Calculated properties

MgO (space group Fm-3m) by PBE+D3 -> hole mass (harmonic mean over directions) 0.861 m_e
MoSSe, sheet by TPSS -> calculated smallest direct gap 1.637 eV
ZnCd2Te3 (space group Cm), uniaxial strain ∥ [001]: -0.5% by DFT (PBE) -> lattice constant a 23.76 Å, lattice constant b 4.586 Å, lattice constant c 7.897 Å, density 5.500 g/cm³, mean distance to the nearest neighbour 2.753 Å, shortest distance from Zn to its first shell of neighbours 2.683 Å
hexagonal WSi2 (space group P6222) by HSEsol -> calculated smallest direct gap 1.134 eV
Al3As2Sb (space group P3m1), +0.5% biaxial strain parallel to (10-10) by DFT (r2SCAN) -> volume 25.2 Å³/atom
In2Zr4CN (space group P-3m1) by DFT (PBEsol) -> density of states within about 0.2 eV of the Fermi level 0.349 states/eV per atom
Ag2W3 (space group Fmmm), +2.4% biaxial (100) strain at constant perpendicular cell length by PET-MAD-S 1.6 (machine-learned potential) -> energy relative to the unstrained cell 20.75 meV/atom, mean in-plane stress, positive in tension 7.860 GPa
SbSe2 (space group C2/c) by mBJ -> calculated smallest direct gap 0.526 eV
InGaCuO4 (space group R3m), -2% uniaxial strain along [0001] by DFT (PBEsol) -> net moment 0.14 μB/atom
NiRuBr6, 2D sheet by DFT (PBEsol) (remark: doubtful) -> mean distance to the nearest neighbour 2.445 Å, height between the outermost atoms 2.753 Å, lattice constant a 6.253 Å, mean distance from the Br site to its 2 nearest neighbours 2.454 Å
MgZn4O5 (space group R3m), -1.5% biaxial strain in the (0001) plane by DFT-LDA -> energy relative to the unstrained cell 4.207 meV/atom, mean in-plane stress, positive in tension -3.874 GPa
TiSi2C3 (space group P3m1), -4.5% biaxial (0001) strain at constant perpendicular cell length by GLLB-SC -> hole mass (harmonic mean over directions) 0.859 m_e
Hg2Cd3S3Se2 (space group R3m), -1% biaxial strain parallel to (0001) by PET-MAD-S 1.6+D3(BJ) (machine-learned potential) -> volume 26.3 Å³/atom
FePd (space group R-3m) by DFT (PBE) -> density of states within about 0.2 eV of the Fermi level 0.916 states/eV per atom, mean Fermi velocity 3.718 10⁵ m/s, spin polarisation near the Fermi level -69.34 %, largest spin moment on one atom 2.929 μB, Drude plasma energy (mean over directions) 6.284 eV, Drude plasma energy (in the basal plane) 6.645 eV; vs experimental value: FePd (CuAuI type, P4/mmm): ordered moment 2.85 μB (for Fe)
2H-silicon carbide (space group P6_3mc) by DFT (PBE) -> energy relative to the Imm2 structure -597.0 meV/atom
sinoite (disilicon dinitride oxide), uniaxial strain ∥ [100]: -2% by PET-MAD-S 1.6+D3(BJ) (machine-learned potential) -> volume 11.6 Å³/atom; vs experimental value: unstrained Si2N2O (Cmc21): volume 11.81 Å³/atom (diffraction)